{"formula": "Ag3O12Sc2V3", "sg": "Ia-3d", "xc": "DFT-r2SCAN", "mean atomic volume [Å³/atom]": 13}
{"formula": "N6RbTi5", "sg": "P-3m1", "xc": "DFT-r2SCAN", "mean atomic volume [Å³/atom]": 11}
{"formula": "HfLuO6Ta", "sg": "P212121", "xc": "DFT-HSE06", "mean atomic volume [Å³/atom]": 12}
{"formula": "B5Sc2Ti", "sg": "Cmcm", "xc": "DFT-r2SCAN", "mean atomic volume [Å³/atom]": 10}
{"formula": "zinc-blende CdTe", "sg": "F-43m", "xc": "r2SCANh", "mean atomic volume [Å³/atom]": 35, "measured": "volume = 34.01 Å³/atom (diffraction)"}
{"formula": "Ti4Ir2C3", "sg": "P-3m1", "xc": "DFT-r2SCAN", "mean atomic volume [Å³/atom]": 12}
{"formula": "TlLuCl6", "sg": "R-3", "xc": "DFT-r2SCAN", "mean atomic volume [Å³/atom]": 27}
{"formula": "Ca4Ta6O19", "sg": "I23", "xc": "DFT-r2SCAN", "mean atomic volume [Å³/atom]": 14}
{"formula": "Li2NiO3", "sg": "C2/m", "xc": "r2SCAN+U", "mean atomic volume [Å³/atom]": 8}
{"formula": "Li2N9Sc3Zr5", "sg": "Pm", "xc": "DFT-r2SCAN", "mean atomic volume [Å³/atom]": 12}
{"formula": "BiSe2", "sg": "P-3m1", "xc": "rev-vdW-DF2", "mean atomic volume [Å³/atom]": 27}
{"formula": "Ca3In3S16Sc8", "sg": "R-3m", "xc": "DFT-r2SCAN", "mean atomic volume [Å³/atom]": 23}
{"formula": "luzonite (AsCu3S4)", "xc": "HSEsol", "mean atomic volume [Å³/atom]": 18, "measured": "AsCu3S4 (Pmn21): volume = 18.27 Å³/atom (diffraction)"}
{"formula": "P3ReSi3", "sg": "R3m", "xc": "DFT-r2SCAN", "mean atomic volume [Å³/atom]": 19}
{"formula": "CaSn4Te5", "sg": "C2/m", "xc": "DFT-r2SCAN", "mean atomic volume [Å³/atom]": 33}
{"formula": "SrPb2Bi", "sg": "P4/mmm", "xc": "r2SCAN+rVV10", "mean atomic volume [Å³/atom]": 31}